Computed values

1. AlNi3Te4 (space group I-42m, tetragonal): PET-OMat-S (machine-learned potential) formation energy -0.16 eV/atom
2. In3RhCa2 (space group P63/mmc, hexagonal), neutral Rh monovacancy (V_Rh), 36 atoms per supercell: BEEF-vdW density of states within about 0.4 eV of the Fermi level 0.532 states/eV per atom
3. AuCa2O2Br (space group R-3m, rhombohedral), neutral Au monovacancy (V_Au), 24 atoms per supercell: DD-r²SCANH computed widest gap near the Fermi level 3.036 eV, computed gap between filled and empty levels 0.690 eV, net spin moment of the cell 1 μB, largest spin moment on one atom 0.511 μB
4. CaV2O5 (space group P21/m), Na substituting for Ca, 1 in 4: SCAN+rVV10 computed widest gap near the Fermi level 1.977 eV, computed gap between filled and empty levels 0.000 eV
5. LiErNiSn (space group F-43m): PBEsol+DMFT largest lasting moment of a d shell in the paramagnet 0.010 μB, largest instantaneous moment of a d shell 0.986 μB
6. MoZrTi2S8 (space group C2/m, monoclinic): r²SCAN+rVV10 computed band gap 0.00 eV
7. Mo3ZrS7Te (space group P3m1, trigonal), neutral Mo monovacancy (V_Mo) (site 3 of 3), 36-atom supercell, elemental reference states: rev-vdW-DF2 formation energy 5.97 eV
8. PtFe3Zr8 (space group C222, orthorhombic): PBEsol volume 18.5 Å³/atom
9. LaSc5Rh4 (space group P4/mmm), neutral Sc-on-Rh antisite (site 2 of 2), 40-atom cell, from the pure elements: r²SCAN+SOC (remark: doubtful: it includes the strain energy of another functional's geometry) formation energy 3.16 eV
10. PtNi5GeSi5 (space group Pm), neutral Pt-on-Ni antisite (next to 1 Ge and 5 Si), 24-atom cell: r2SCAN density of states within about 0.4 eV of the Fermi level 0.252 states/eV per atom
11. BiInSb2Se6 (space group Cm): HSEsol electron effective mass 0.22 m_e
12. Fe3S4 (space group P63/m, hexagonal): r2SCAN volume 17.8 Å³/atom [measured: Fe3S4 (R-3m): volume = 17.13 Å³/atom (diffraction)]
13. Co9NbTa2(0001) (space group R-3m, rhombohedral), 18.5 Å thick film: HSE06 magnetic moment 0.66 μB/atom
14. MnRb2Se2 (space group Ibam, orthorhombic), Co-on-Mn substitution (Co_Mn), substituted fraction x = 1/6: r2SCAN (remark: not the ground state) net spin moment of the cell 28 μB, largest spin moment on one atom 4.441 μB
15. CdPb4Te5 (space group C2/m, monoclinic), Bi-on-Pb substitution (Bi_Pb) (site 2 of 2), substituted fraction x = 1/12: HSE06 computed gap between filled and empty levels 0.000 eV
16. Al3CuPt4Sr2 (space group P-4m2, tetragonal): r²SCAN+rVV10 density of states within about 0.4 eV of the Fermi level 0.426 states/eV per atom
17. PdAg5 (space group Cmmm), (010) surface, 12.0 Å film: PBEsol work function 4.51 eV
18. Fe2ThGe2 (space group I4/mmm, tetragonal), neutral Fe-on-Ge antisite defect (Fe_Ge), 25-atom supercell, elemental reference states: SevenNet-0 (machine-learned potential) formation energy 1.23 eV
19. Pt2ScSi2 (space group P4/nmm, tetragonal): MS0 computed band gap 0.00 eV
20. FePtO2(11-20) (space group R-3m, rhombohedral), 8.3 Å thick film: HSE06 magnetic moment 1.20 μB/atom
21. Mo5WN3 (space group P3m1, trigonal), neutral Mo-on-W antisite defect (Mo_W), 36 atoms per supercell: HSE06 density of states within about 0.4 eV of the Fermi level 0.412 states/eV per atom
22. YLiF4 (space group I41/a, tetragonal), Hf-on-Y substitution (Hf_Y), substituted fraction x = 1/4: PBEsol net spin moment of the cell 1 μB, largest spin moment on one atom 0.447 μB
23. AlCu4Y5(101) (space group P4/mmm, tetragonal), 10.1 Å thick film: r2SCAN mean distance to the nearest neighbour 2.879 Å, distance between the film's outermost nuclei 9.524 Å, shortest distance between two atoms 2.565 Å
24. La8Sb5Te (space group I-4, tetragonal), Pb-on-Sb substitution (Pb_Sb) (site 2 of 2), substituted fraction x = 1/10: SevenNet-l3i5 (machine-learned potential) substitution energy 1.16 eV